Crystal & Symmetry & Case & Theory & Remark & Result & measured \\
\hline
tetragonal ThNBr & P4/nmm, No. 129 & - & r²SCAN & - & high-frequency dielectric constant ε_∞ (r2SCAN) 5.38 & - \\
monoclinic BiIn2O5 & C2/c, No. 15 & (001) surface & r²SCAN & - & γ_surf 0.7 J/m² & - \\
trigonal K2AgIrCl6 & P-3m1, No. 164 & - & an independent-particle absorption spectrum (r2SCAN+rVV10, shifted to HSE06's gap) & - & theoretical absorption onset offset E_onset − E_g 0.44 eV; refractive-index anisotropy at 589 nm 0.045; 589 nm refractive index 1.84 & - \\
trigonal K2AgRhBr6 & P-3m1, No. 164 & - & r2SCAN+rVV10 & - & atomic volume 30 Å^3/atom & - \\
triclinic Cu2ZnSiTe2Se2 & P1, No. 1 & - & HSE06 & - & theoretical direct gap E_g^dir 1.65 eV; theoretical band gap with SOC 1.53 eV & - \\
orthorhombic Y3InTe2 & Immm, No. 71 & - & r2SCAN+rVV10 & - & phonon mean-free-path at a normalised accumulated thermal conductivity of 0.5 at 300 K (Peierls–Boltzmann equation, r²SCAN) 35.4 nm; r2SCAN BTE 4ph share of heat-carrying phonon scattering at T = 300 K 10.4 % & - \\
AgBe2AlTe4 & I-42m & temperature: 900, carriers: electrons, doping: 19 & AMSET, without screening, in r2SCAN with spin-orbit coupling & - & n-type carrier mobility at 900 K computed with AMSET 33 cm² V⁻¹ s⁻¹; AMSET thermopower at n = 10¹⁹ cm⁻³ and T = 900 K -421 μV K⁻¹; maximum n-type power factor at 900 K (AMSET) 35.6 μW/(cm K²) & - \\
monoclinic NaLiSi2O5·2H2O & C2/c, No. 15 & - & r²SCAN & - & rigidity modulus 39 GPa; E-modulus 95 GPa & - \\
trigonal SrAl2Ge2 & P-3m1, No. 164 & - & r²SCAN & - & theoretical band gap E_g 0.0 eV & - \\
tetragonal Cd4TeSe2S & I-42m, No. 121 & (001) surface & r2SCAN+rVV10 & - & γ_surf 0.6 J/m² & - \\
D022 VPt3 & - & - & r²SCAN & - & net magnetization 0.0 Bohr magnetons per atom & saturation moment per atom 0.025 μB (4.2 K, high-field magnetization to 150 kOe) \\
tetragonal Ag2CdSiTe4 & I-42m, No. 121 & - & Boltzmann equation in r2SCAN & - & proportion of κ_L due to wave-like phonon tunnelling at 300 K (Boltzmann equation, r2SCAN) 9.56 %; r2SCAN anisotropy ratio (max/min) of the lattice thermal conductivity κ_L at 300 K 1.18; lattice thermal conductivity along the least conductive direction at 300 K (r2SCAN) 0.88 W/(m K); mean fractional phonon linewidth ⟨Γ/ω⟩ at T = 300 K from r²SCAN 5.0 %; orientation-averaged phonon thermal conductivity at 300 K from r²SCAN Boltzmann transport calculations 0.99 W/(m K) & - \\
cubic BaCd & Pm-3m, No. 221 & - & r²SCAN & - & formation energy from the elements -0.3 eV/atom & - \\
D022 VNi3 & - & - & r²SCAN & - & K_0 241 GPa & - \\
monoclinic ordered GeTe0.75Se0.25 & P2/c, No. 13 & - & r2SCAN+rVV10 & - & formation energy from the elements -0.1 eV/atom & - \\
Gd4AsSe3 & R-3m & temperature: 300 & Boltzmann equation in r2SCAN & without scattering by electrons or spins; metallic, and in good metals electrons carry most of the heat; the lattice part leaves out scattering by electrons, so may be too high & orientation-averaged phonon thermal conductivity at 300 K from r²SCAN Boltzmann transport calculations 15.10 W/(m K); lattice thermal conductivity along the least conductive direction at 300 K (r2SCAN) 14.96 W/(m K); ratio of maximum to minimum directional lattice thermal conductivity at 300 K from the Boltzmann transport equation with the r2SCAN functional 1.01 & - \\
tetragonal Sc3MgRh2 & P4/mmm, No. 123 & - & r²SCAN & - & rigidity modulus 40 GPa; E-modulus 103 GPa & - \\
trigonal Bi4Te & P-3m1, No. 164 & (0001) surface & r2SCAN+rVV10 & - & γ_surf 0.2 J/m² & - \\
hexagonal DyCd2 & P6/mmm, No. 191 & (11-22) surface & r²SCAN & - & work function Φ 3.5 eV & - \\
gamma''-NbNi3 & - & - & r²SCAN & - & ρ(300 K) for 8 nm × 8 nm wire (r2SCAN, SOC-corrected where applicable) 19.9 μΩ·cm; r2SCAN Drude scattering time τ of electrons at 300 K, including any SOC correction 24.6 fs; ρ_ph(77 K) from Ziman's formula (r2SCAN, with any SOC correction) 1.31 μΩ·cm; r2SCAN plasma energy including any spin-orbit correction 4.24 eV; phonon-limited temperature coefficient of resistivity α (300 K) 0.377 % per K; resistivity anisotropy ρ_max/ρ_min (r2SCAN, with any spin-orbit correction) 1.74 & - \\
monoclinic RbCuHfSe3 & P2_1/m, No. 11 & - & HSE06 & - & net magnetization 0.0 Bohr magnetons per atom & - \\
HgGa4As4S & Cm & temperature: 300 & r²SCAN & - & phonon thermal conductivity along the c axis at 300 K from r2SCAN Boltzmann transport calculations 3.47 W/(m K) & - \\
hexagonal Zr5CoSb3 & P6_3/mcm, No. 193 & (10-10) surface & r²SCAN & - & work function Φ 4.2 eV & - \\
rhombohedral InGeSe & R-3m, No. 166 & temperature: 300 & HSE06+D3 & - & lattice thermal conductivity along the c axis at 300 K (BTE, HSE06) 2.73 W/(m K) & - \\
rhombohedral LaWN3 & - & - & HSE06 & - & phonon thermal conductivity in the direction of highest conductivity at 300 K from HSE06 Boltzmann transport calculations 7.72 W/(m K) & - \\
MgZn2Se3 & Cmc21 & temperature: 600, bands: hse06, carriers: electrons, doping: 19 & phonons at Γ and the response to a field (r2SCAN+rVV10) & - & static dielectric constant ε_s (AMSET input) 8.2; effective polar-mode energy E_po 34 meV & - \\
hollandite-type KIr4O8 & I4/m, No. 87 & - & r²SCAN & - & atomic volume 12 Å^3/atom & volume 12.23 Å³/atom (110 K, diffraction) \\
tetragonal CaNi4Cu8 & I4/mmm, No. 139 & - & r²SCAN & - & atomic volume 12 Å^3/atom & - \\
tetragonal BaSr11Al4O16F4 & P422, No. 89 & - & r2SCAN+rVV10 & - & atomic volume 14 Å^3/atom & - \\
pyrochlore Lu2Ti2O7 & Fd-3m & - & HSE06 & - & net magnetization 0.0 Bohr magnetons per atom & - \\
Sr3PuO6 & R-3 & - & r²SCAN & - & formation energy from the elements -3.1 eV/atom & Sr3PuO6 (phase not stated): formation enthalpy -3042.1 kJ/mol (single crystal, 298.15 K) \\
monoclinic Cu2Al2SeS3 & C2, No. 5 & temperature: 300 & HSE06 & - & lattice thermal conductivity along the c axis at 300 K (BTE, HSE06) 5.71 W/(m K) & - \\